{"formula": "Ruddlesden–Popper V₃Sr₄O₁₀", "case": "-1% biaxial strain in the (001) plane", "xc": "SevenNet-l3i5 (machine-learned potential)", "average volume per atom [A^3/atom]": 12.7}
{"formula": "rhombohedral Bi₂O₂Se", "sg": "R3m, No. 160", "xc": "rev-vdW-DF2", "average volume per atom [A^3/atom]": 20.1, "observed": "Bi2O2Se (I4/mmm): volume = 18.49 Å³/atom (diffraction)"}
{"formula": "BSb", "sg": "F-43m", "xc": "CHGNet 0.3.0 (machine-learned potential)", "average volume per atom [A^3/atom]": 18.4}
{"formula": "ABW-type FeCsSiO₄", "xc": "PBE+U", "average volume per atom [A^3/atom]": 18.2}
{"formula": "FeCdIn8", "sg": "C222", "xc": "DFT-PBEsol", "average volume per atom [A^3/atom]": 24.1}
{"formula": "trigonal InScN₂", "sg": "P3m1, No. 156", "xc": "PET-MAD-S 1.6 (machine-learned potential)", "average volume per atom [A^3/atom]": 11.9}
{"formula": "Sc2InGaO6", "sg": "R3", "case": "+1.5% biaxial strain in the (0001) plane", "xc": "DFT-PBE", "average volume per atom [A^3/atom]": 12.0}
{"formula": "In2GaN3", "sg": "Imm2", "xc": "PET-OMAD-S+D3(BJ) (machine-learned potential)", "average volume per atom [A^3/atom]": 13.8}
{"formula": "trigonal MoSiC₂", "sg": "P3m1, No. 156", "xc": "DFT (LDA)", "average volume per atom [A^3/atom]": 11.2}
{"formula": "TaNbO4", "sg": "P21/c", "case": "+3% uniaxial strain along [100]", "xc": "DFT-PBEsol", "average volume per atom [A^3/atom]": 11.7}
{"formula": "proustite (Ag₃AsS₃)", "case": "-3.6% biaxial strain in the (0001) plane", "xc": "DFT-PBE", "average volume per atom [A^3/atom]": 22.5, "observed": "unstrained Ag3AsS3 (R3c): volume = 20.85 Å³/atom (63 K, diffraction)"}
{"formula": "orthorhombic SI", "sg": "Aea2, No. 41", "xc": "r²SCAN+D3(BJ)", "average volume per atom [A^3/atom]": 33.1}
{"formula": "trigonal In₂Zr₄BO", "sg": "P3̄m1, No. 164", "xc": "PET-OMAD-S (machine-learned potential)", "average volume per atom [A^3/atom]": 18.0}
{"formula": "tetragonal GaInN₂", "sg": "P4̄m2, No. 115", "case": "+4.5% uniaxial strain along [001]", "xc": "DFT-r2SCAN", "average volume per atom [A^3/atom]": 13.6}
{"formula": "tetragonal ScBN₂", "sg": "P4/mmm, No. 123", "case": "at 6 GPa", "xc": "DFT-PBE", "average volume per atom [A^3/atom]": 9.1}
{"formula": "trigonal Si₃As₄", "sg": "P31c, No. 159", "case": "-1.2% biaxial strain in the (0001) plane", "xc": "DFT-PBEsol", "average volume per atom [A^3/atom]": 22.3}
{"formula": "ThB12", "sg": "Fm-3m", "xc": "SevenNet-l3i5 (machine-learned potential)", "average volume per atom [A^3/atom]": 8.4}
{"formula": "glaserite-type NaK₃Se₂O₈", "sg": "P3̄m1, No. 164", "case": "-3% uniaxial strain along [1-100]", "xc": "DFT-PBEsol", "average volume per atom [A^3/atom]": 15.7, "observed": "unstrained NaK3Se2O8 (P-3m1): volume = 16.29 Å³/atom (diffraction)"}
{"formula": "monoclinic Si₂CGe", "sg": "Pm, No. 6", "case": "+2.4% uniaxial strain along [001]", "xc": "PET-OMat-S (machine-learned potential)", "average volume per atom [A^3/atom]": 15.8}
{"formula": "orthorhombic BiGaAg₆", "sg": "Pmm2, No. 25", "case": "-1.5% biaxial strain in the (001) plane", "xc": "DFT-PBEsol", "average volume per atom [A^3/atom]": 18.5}
{"formula": "trigonal Ga₂PAs", "sg": "P3m1, No. 156", "xc": "GFN1-xTB (tight binding)", "average volume per atom [A^3/atom]": 23.2}
{"formula": "Ge5SSe2Te2", "sg": "P1", "case": "Cm order with 40% unlike pairs", "xc": "DFT-PBEsol", "average volume per atom [A^3/atom]": 23.3}
{"formula": "zinc-blende InSb", "sg": "F4̄3m, No. 216", "xc": "RPBE", "average volume per atom [A^3/atom]": 37.9, "observed": "volume = 33.98 Å³/atom (diffraction)"}
{"formula": "Sn5GeSi10", "sg": "P2", "case": "-1% biaxial strain in the (100) plane", "xc": "DFT-PBEsol", "average volume per atom [A^3/atom]": 24.0}